* zincblende CdS: r2SCAN unit-cell parameter a 5.888 Å, ρ_calc 4.702 g/cm³, mean nearest-neighbour (NN) spacing 2.549 Å, S–neighbour distance averaged over the 4 closest atoms 2.549 Å [experiment: a = 5.82 Å (zincblende, synthetic), density = 4.82 g/cm³ (cubic)]
* cristobalite-type PNO in I212121, uniaxial strain ∥ [100]: +0.8%: r2SCAN unit-cell parameter a 4.481 Å, lattice parameter b 4.786 Å, c 7.002 Å, ρ_calc 2.697 g/cm³, mean nearest-neighbour (NN) spacing 1.574 Å, distance from phosphorus to the closest atom in its first coordination shell 1.563 Å
* SnGe12Si3 in P3m1: r2SCAN unit-cell parameter a 4.008 Å, c 26.38 Å, ρ_calc 4.862 g/cm³, mean nearest-neighbour (NN) spacing 2.440 Å
* V3Pd2 intermetallic in I4/mmm: r2SCAN unit-cell parameter a 2.972 Å, c 15.73 Å, ρ_calc 8.741 g/cm³, mean nearest-neighbour (NN) spacing 2.566 Å, V–neighbour distance averaged over the 14 closest atoms 2.757 Å
* ordered Ge0.5Si2.5N4 in F-43m, uniaxial strain ∥ [111]: +0.8%: r2SCAN unit-cell parameter a 7.824 Å, ρ_calc 4.509 g/cm³, mean nearest-neighbour (NN) spacing 1.835 Å, distance from germanium to the closest atom in its first coordination shell 1.847 Å, longest center-to-vertex distance in the Ge coordination polyhedron 1.857 Å, average lateral strain -0.075 %
* calcium indium oxide CaIn2O4 in Cmcm: HSE06 unit-cell parameter a 3.199 Å, lattice parameter b 10.56 Å, c 10.46 Å, ρ_calc 6.276 g/cm³, mean nearest-neighbour (NN) spacing 2.164 Å, distance from calcium to the closest atom in its first coordination shell 2.288 Å
* Nb2MoCo intermetallic in P4/mmm, uniaxial strain ∥ [001]: +2.4%: r2SCAN unit-cell parameter a 3.176 Å, c 6.300 Å, ρ_calc 8.903 g/cm³, mean nearest-neighbour (NN) spacing 2.737 Å, distance from molybdenum to the closest atom in its first coordination shell 2.756 Å, longest center-to-vertex distance in the Mo coordination polyhedron 3.176 Å
* ordered Mg0.125Cd0.875S0.125Se0.875 in P3m1, biaxially strained by -0.5% in the (0001) plane: HSE06 unit-cell parameter a 4.289 Å, c 28.19 Å, ρ_calc 5.163 g/cm³, mean nearest-neighbour (NN) spacing 2.617 Å, distance from selenium to the closest atom in its first coordination shell 2.583 Å, longest center-to-vertex distance in the Se coordination polyhedron 2.666 Å
* La2O2BrI in P4mm: HSE06 unit-cell parameter a 4.107 Å, c 9.440 Å, ρ_calc 5.389 g/cm³, mean nearest-neighbour (NN) spacing 2.719 Å, Br–neighbour distance averaged over the 8 closest atoms 3.405 Å
* TaPd2 in Immm, -2.25% biaxial strain in the (100) plane: r2SCAN unit-cell parameter a 2.976 Å, lattice parameter b 3.754 Å, c 8.254 Å, ρ_calc 14.18 g/cm³, mean nearest-neighbour (NN) spacing 2.739 Å, distance from tantalum to the closest atom in its first coordination shell 2.757 Å [experiment: TaPd2 (Immm): a = 2.896, b = 3.79, c = 8.397 Å (diffraction, on the paper's own axes)]
* Al3PAsSb in P3m1, biaxially strained by +0.8% in the (11-20) plane: r2SCAN unit-cell parameter a 4.100 Å, c 10.12 Å, ρ_calc 3.502 g/cm³, mean nearest-neighbour (NN) spacing 2.463 Å, distance from phosphorus to the closest atom in its first coordination shell 2.382 Å, longest center-to-vertex distance in the P coordination polyhedron 2.474 Å
* CoCuSn2 intermetallic in P-3m1: r2SCAN unit-cell parameter a 4.003 Å, c 5.066 Å, ρ_calc 8.502 g/cm³, mean nearest-neighbour (NN) spacing 2.557 Å, Co–neighbour distance averaged over the 8 closest atoms 2.569 Å
* tin tantalum niobium oxide SnTaNbO6 in Cm, biaxially strained by -0.5% in the (001) plane: HSE06 unit-cell parameter a 9.899 Å, lattice parameter b 3.820 Å, c 7.761 Å, ρ_calc 5.993 g/cm³, mean nearest-neighbour (NN) spacing 1.893 Å, distance from tin to the closest atom in its first coordination shell 2.155 Å
* monoclinic Ga2S3 in Cc, at 8 GPa: r2SCAN unit-cell parameter a 10.62 Å, lattice parameter b 6.138 Å, c 6.803 Å, ρ_calc 4.117 g/cm³, ΔV/V_0 -13.51 % [experiment: Ga2S3 (Cc): a = 11.121, b = 6.409, c = 7.012 Å (powder, synchrotron X-ray diffraction, on the paper's own axes); Ga2S3 (monoclinic, Cc) at ambient pressure: density = 3.7 g/cm³ (298 K)]
* aluminum lead oxide AlPbO3 in P-31m, uniaxial strain ∥ [11-20]: +0.5%: HSE06 unit-cell parameter a 5.042 Å, c 6.671 Å, ρ_calc 6.360 g/cm³, mean nearest-neighbour (NN) spacing 1.931 Å, distance from lead to the closest atom in its first coordination shell 2.066 Å, longest center-to-vertex distance in the Pb coordination polyhedron 2.067 Å
* sodium lithium molybdenum fluoride NaLi2MoF6 in R-3: HSE06 unit-cell parameter a 5.318 Å, c 14.91 Å, ρ_calc 3.366 g/cm³, mean nearest-neighbour (NN) spacing 1.934 Å, distance from fluorine to the closest atom in its first coordination shell 1.874 Å, longest center-to-vertex distance in the F coordination polyhedron 2.408 Å
* ScAgSe2 in R3m: r2SCAN unit-cell parameter a 3.925 Å, c 21.40 Å, ρ_calc 5.424 g/cm³, mean nearest-neighbour (NN) spacing 2.631 Å, distance from scandium to the closest atom in its first coordination shell 2.675 Å, longest center-to-vertex distance in the Sc coordination polyhedron 3.168 Å [experiment: ScAgSe2 (orthorhombic, AgErSe2 type, P212121): density = 5.33 g/cm³ (X-ray density)]
* In4NP2As in R3m, pressure: 6 GPa: r2SCAN unit-cell parameter a 3.948 Å, c 39.26 Å, ρ_calc 5.735 g/cm³, mean nearest-neighbour (NN) spacing 2.375 Å
* lead tin selenide PbSn3Se4 in Cmmm: r2SCAN unit-cell parameter a 8.567 Å, lattice parameter b 12.11 Å, c 4.284 Å, ρ_calc 6.569 g/cm³, mean nearest-neighbour (NN) spacing 3.012 Å, Se–neighbour distance averaged over the 6 closest atoms 3.029 Å
* HgBe4S5 in I-4m2, -1% uniaxial strain along [110]: r2SCAN unit-cell parameter a 3.520 Å, c 26.27 Å, ρ_calc 4.050 g/cm³, mean nearest-neighbour (NN) spacing 2.159 Å, distance from beryllium to the closest atom in its first coordination shell 2.105 Å, longest center-to-vertex distance in the Be coordination polyhedron 2.133 Å
* sodium cobalt tin oxide Na2CoSnO4 in P2/m: HSE06 unit-cell parameter a 5.441 Å, lattice parameter b 3.123 Å, c 5.686 Å, ρ_calc 5.223 g/cm³, mean nearest-neighbour (NN) spacing 2.151 Å, β (conventional cell) 108.8 °
* L21 TaCo2Al: r2SCAN unit-cell parameter a 5.921 Å, ρ_calc 10.43 g/cm³, mean nearest-neighbour (NN) spacing 2.564 Å, distance from tantalum to the closest atom in its first coordination shell 2.564 Å, longest center-to-vertex distance in the Ta coordination polyhedron 2.564 Å [experiment: a = 5.93 Å]
* VRuCo2 intermetallic in P4/mmm: PBEsol unit-cell parameter a 3.555 Å, c 3.606 Å, ρ_calc 9.832 g/cm³, mean nearest-neighbour (NN) spacing 2.514 Å
* Ga2BNAs2 in Cm: r2SCAN unit-cell parameter a 6.108 Å, lattice parameter b 3.513 Å, c 8.792 Å, ρ_calc 5.530 g/cm³, mean nearest-neighbour (NN) spacing 2.042 Å, B–neighbour distance averaged over the 4 closest atoms 2.120 Å